First-principles data

Calculations on Bi2Te2S (space group C2/m) with r2SCAN+D4 yield a volume of 32.1 A^3/atom. Experimentally, Bi2Te2S (R-3m) has a volume of 32.29 Å³/atom (diffraction).
With rMS-RPBEl, we obtain for MgZnO2 (space group P4/nmm) a volume of 9.9 A^3/atom.